Sc2Se3 (scandium(III) selenide) in Fddd, (010) slab, film thickness 8.0 Å by HISS => theoretical smallest direct gap 2.181 eV; vs experiment: bulk Sc2Se3 (Fddd): band gap 2.13 eV
(11-20) Ag2AsBa2Sb surface in P-6m2, film thickness 4.7 Å by hybrid DFT (HSE06) (remark: doubtful: it includes the strain energy of another functional's geometry) => surface energy 0.62 J/m²
wolframite-type MgMoO4 in P2/c, (110) surface, 7.2 Å film by HISS => theoretical smallest direct gap 5.233 eV; vs experiment: bulk MgMoO4 (C2/m): band gap 4.97 eV (single crystal, optical absorption edge)
Co2Ni2Pd, (10-11)-oriented film, thickness: approx. 9 Å, indexing: ordered cell, substitution: Cu for outermost Pd by AM05 => density of states within about 0.2 eV of the Fermi level 1.286 states/eV per atom, spin polarisation near the Fermi level -72.65 %, largest spin moment on one atom 1.905 μB